We ran GGA-PBEsol on cubic lanthanum zirconium oxide (La₂Zr₂O₇) (Fd3̄m, No. 227) (-2% isotropic strain within the (001) plane) and found that its V/N is 14 Å^3/atom. Measurements on unstrained La2Zr2O7 (Fd-3m) find a volume of 14.35 Å³/atom (diffraction).